Computed values

Formula & Space group & Case & Theory & Remark & Result & measured \\
\hline
Hf2RhCu3 & P4mm & - & DFT-PBEsol & without LO-TO splitting & highest optical phonon frequency at Γ 206 cm⁻¹ & - \\
Ga4In2PSb5 & P3m1 & - & BEEF-vdW & without LO-TO splitting & highest optical phonon frequency at Γ 317 cm⁻¹ & - \\
Sc2CoGa & P4/mmm & - & hybrid DFT (HSE06) & - & calculated bandgap energy 0.0 eV & - \\
TaNbW10 & P-1 & - & r2SCAN+D3(BJ)+SOC & doubtful: it includes the strain energy of another functional's geometry & E_form -0.1 eV atom⁻¹ & - \\
Cu2S3Sn & Imm2 & - & PBEsol+D3(BJ) & - & N(E) within ~0.2 eV of E_F 0.064 states/eV per atom & - \\
YCo2NiB & P4/mmm & - & BLYP & - & N(E) within ~0.2 eV of E_F 0.230 states/eV per atom & - \\
SrAlInSnO6 & R3 & +1% biaxial strain in the (11-20) plane & DFT-PBEsol & without LO-TO splitting & highest optical phonon frequency at Γ 573 cm⁻¹ & - \\
Al4PAsSb2 & R3m & - & CAM-B3LYP+SOC & - & calculated bandgap energy 3.6 eV & - \\
Ag5Hf & P4/mmm & -1% (001) biaxial strain & HSEsol & - & N(E) within ~0.2 eV of E_F 0.430 states/eV per atom; strain energy E_s 0.975 meV/atom; ⟨σ_∥⟩ (tension positive) -1.130 GPa & - \\
HfN4Nb2Ta & P3m1 & - & PET-OMat-S (machine-learned potential) & without LO-TO splitting & highest optical phonon frequency at Γ 650 cm⁻¹ & - \\
AgSr & R-3m & - & DFT (r2SCAN) & - & cell volume per atom 37 Å^3/atom & AgSr (Pnma): volume 31.59 Å³/atom (diffraction) \\
ordered Hf0.5Ti0.5S0.25Se1.75 & P3m1 & (0001) plane strained biaxially by +2%, remaining dimensions unchanged & vdW-DF2 & - & ⟨σ_∥⟩ (tension positive) 2.250 GPa & - \\